Simulation summary

[HSE06@PBE] BAlNP in R3m, (0001) in-plane biaxial strain of +1%: calculated smallest direct gap = 2.502 eV
[PBE] BaAg2SnSe4 in I222: longest distance from Ag to its first shell of neighbours = 2.565 Å
[PBEsol] In7P5As2 in Imm2, Imm2 atomic arrangement with 43% mixed pairs: density = 5.022 g/cm³, mean distance to the nearest neighbour = 2.558 Å, lattice constant a = 4.202 Å, lattice constant b = 29.40 Å, lattice constant c = 5.934 Å
[r2SCAN] L12 Ni3Fe: net magnetic moment = 1.30 μB/atom; vs lab value: saturation moment per atom = 1.2 μB (Cu3Au type, ordered, approximate)
[PBEsol] fcc Sb in Fm-3m: density = 7.700 g/cm³, mean distance to the nearest neighbour = 3.336 Å, lattice constant a = 4.718 Å, mean distance from the Sb site to its 12 nearest neighbours = 3.336 Å; vs lab value: a = 4.61 Å (diffraction); Sb (grey, R-3m): density = 6.68 g/cm³ (293 K)
[PBEsol] NiBi2SnO6 in R3 (remark: doubtful): hole mass (harmonic mean over directions) = 4.065 m_e
[PBEsol] GeSi2C2Sn in P3m1: lowest optical phonon at the zone centre (negative if imaginary) = 49.33 cm⁻¹
[PBEsol] Cu2CaGeTe4 in I-42m, under 4 GPa pressure: volume = 24.2 Å³/atom
[PW91] BiSbSeTe2, atomically thin sheet (remark: doubtful): electron affinity = 5.05 eV
[MACE-MPA-0 (machine-learned potential)] Sn2CGe in Pmn2_1: bulk modulus = 78 GPa
[SCAN] InBPAs in Pmm2: calculated band gap = 0.00 eV
[r2SCAN] Hf3SiO8 in Immm: formation energy = -3.54 eV/atom
[PBE] HfTaAlC in P-3m1, +1.2% [0001] uniaxial strain: lattice constant a = 3.177 Å, lattice constant c = 14.32 Å, density = 10.57 g/cm³, mean distance to the nearest neighbour = 2.392 Å, shortest distance from Al to its first shell of neighbours = 2.905 Å, longest distance from Al to its first shell of neighbours = 3.177 Å
[rev-vdW-DF2] Ge4SSe3 in Pm, under 4 GPa pressure: volume = 20.8 Å³/atom
[PBEsol] Ge2SnTiO6 in R3m: mean electron effective mass = 1.25 m_e
[rSCAN] CaCdSn6S8 in P-42m: mean electron effective mass = 0.51 m_e
[PBEsol] Na2LiS3 in Amm2: volume = 20.1 Å³/atom
[r2SCAN] S3O4 in Pmmm (remark: doubtful): density of states within about 0.4 eV of the Fermi level = 0.421 states/eV per atom
[r2SCAN+rVV10] HfZr3S8 in P-4m2: mean electron effective mass = 0.23 m_e
[LDA] CdSnSe2 in P4mm: formation energy = -0.20 eV/atom
[PET-OMat-S (machine-learned potential)] InGa2P3 in P3m1: formation energy = -0.33 eV/atom
[GFN1-xTB (tight binding)] Si2CGe in Pmn2_1 (remark: doubtful: it relaxed to a cell whose proportions differ from the given one's by over 8%): volume = 16.3 Å³/atom
[PW91] PbSnGeTe4, atomically thin sheet, biaxially strained in plane by -0.8%: density of states within about 0.2 eV of the Fermi level = 0.525 states/eV per atom
[RPBE] filled skutterudite CaFe4Sb12, constrained to the SrFe4Sb12 lattice (remark: doubtful): density of states within about 0.4 eV of the Fermi level = 0.516 states/eV per atom, spin polarisation near the Fermi level = -68.72 %